Simulation summary

PBEsol on HSE06 bands with spin–orbit coupling gives GaBP2 in R3m a directionally averaged electron mobility at 300 K of 478.0 cm² V⁻¹ s⁻¹, an electron mobility (⊥ c, 300 K) of 440.0 cm² V⁻¹ s⁻¹, an electron mobility μ_e in the c direction at 300 K of 553.9 cm² V⁻¹ s⁻¹, a mean mobility of electrons parallel to the strained plane at T = 300 K of 440.0 cm² V⁻¹ s⁻¹, an electron drift mobility at 300 K, perpendicular to the strain plane of 553.9 cm² V⁻¹ s⁻¹ and a hole mobility μ_h at 300 K (averaged over directions) of 550.2 cm² V⁻¹ s⁻¹.
PET-OMAD-S+D3(BJ) (machine-learned potential) predicts that AlGaP2 in R3m has a volume of 19.8 Å³ per atom.
PBEsol predicts that Al2PAs in P3m1 (+2.4% biaxial strain in the (11-20) plane, other dimensions held) has a reciprocal of the direction-averaged inverse hole effective mass of 0.300 m_e, an energy difference ΔE with respect to the unstrained lattice of 13.92 meV atom⁻¹ and an average in-plane stress (tensile positive) of 4.156 GPa.
PBEsol predicts that MgBa3S4 in Pm-3m has a n_e − n_o of 0.000.
PBE predicts that fluorite-type PtGa2 in Fm-3m has an electronic density of states near the Fermi level (within about 0.2 eV) of 0.418 states/eV per atom and a ⟨v_F⟩ of 9.901 10⁵ m/s.
PBE gives zinc-blende InP in F-43m (+3% uniaxial strain along [001]) a reciprocal of the direction-averaged inverse hole effective mass of 0.074 m_e, an energy difference ΔE with respect to the unstrained lattice of 4.213 meV atom⁻¹ and a uniaxial stress (tension positive) of 1.760 GPa. In experiments on unstrained InP (zincblende, F-43m), the hole mass is 0.6 m_e.
optB88-vdW gives Tl2Ru in Fddd (remark: doubtful) an electronic density of states near the Fermi level (within about 0.2 eV) of 0.203 states/eV per atom.
PBEsol+SOC predicts that hcp La (-1.5% biaxial strain in the (10-10) plane) (remark: doubtful) has a ⟨v_F⟩ of 2.917 10⁵ m/s.
PBEsol predicts that delafossite AlCuO2 in R-3m (at 8 GPa) has a static k value of 9.5. Experimentally, AlCuO2 (R-3m) at ambient pressure has a static permittivity of 9.3 (single crystal, in the basal plane, infrared reflectance and fringe fit).
PET-OMAD-S (machine-learned potential) predicts that alpha-Sn (-2.4% uniaxial strain along [110], other dimensions held) has an energy difference ΔE with respect to the unstrained lattice of 4.624 meV atom⁻¹ and a uniaxial stress (tension positive) of -1.779 GPa.
revPBE+D3(BJ) gives AlCaSiH in P3m1 (-3% biaxial strain in the (0001) plane) a volume of 15.6 Å³ per atom.
PBEsol+D3(BJ) predicts that AlGaSb2 in P-4m2 has a theoretical direct band gap of 0.667 eV.